Computed values

Ca3SiO5 (tricalcium silicate) [P-43m]; r²SCAN+rVV10; mean electron mass: 0.45 electron masses
SrMgSn2Al [I-4m2]; PBEsol; resistivity times mean free path, ρλ (along c): 12.62 10⁻¹⁶ Ω m²
RuGe [P6/mmm], on the lattice of FeGe; MACE-MPA-0 (machine-learned potential); lowest optical phonon at the zone centre (negative if imaginary): 36.72 cm⁻¹
Ca2GaSbO6 [I4/m]; r2SCAN; highest zone-centre vibration of the computed cell: 797.8 cm⁻¹
ThOsH6 [R-3m], at 6 GPa; PBEsol+SOC (remark: without LO-TO splitting); top optical phonon: 2069 cm⁻¹
AlB2-type hafnium diboride, +3% uniaxial strain along [11-20], other dimensions held; r2SCAN; density of states within about 0.2 eV of the Fermi level: 0.095 states/eV per atom; energy relative to the unstrained cell: 16.25 meV/atom; uniaxial stress, positive in tension: 16.93 GPa
FeGa [Cmcm]; PBEsol+SOC (remark: not the ground state); density of states within about 0.2 eV of the Fermi level: 0.910 states/eV per atom; largest spin moment on one atom: 2.016 μB; largest orbital moment on one atom, in size: 0.075 μB
Ga4AlN4As [I-4m2]; PBEsol; volume: 13.0 Å³ per atom
Hf2MoPt [P4/mmm]; r²SCAN+SOC; volume: 18.0 Å³ per atom
Al5PSb4 [I-4], -2.4% biaxial strain in the (001) plane; HSE06; theoretical smallest direct gap: 1.905 eV
NaCdP [F-43m]; RPA@r²SCAN; energy of formation: -0.39 eV per atom
ScCuSi [P6_3/mmc], -1.6% biaxial strain in the (0001) plane; HSE06 (remark: without LO-TO splitting); top optical phonon: 375 cm⁻¹
ZrVSn [P4/nmm], on the lattice of ZrTiSn; HISS; theoretical band gap: 0.00 eV
CaO2 (calcium peroxide) [C2/c]; HSE06; theoretical band gap: 5.19 eV
InGaN2 [R-3m]; r2SCAN; theoretical band gap: 1.04 eV [lab value: In0.5Ga0.5N (alloy, wurtzite, P63mc): band gap = 1.75 eV (film, 295 K, optical absorption)]
CrAl [Pm-3m]; PBEsol (remark: not the ground state; without LO-TO splitting); top optical phonon: 332 cm⁻¹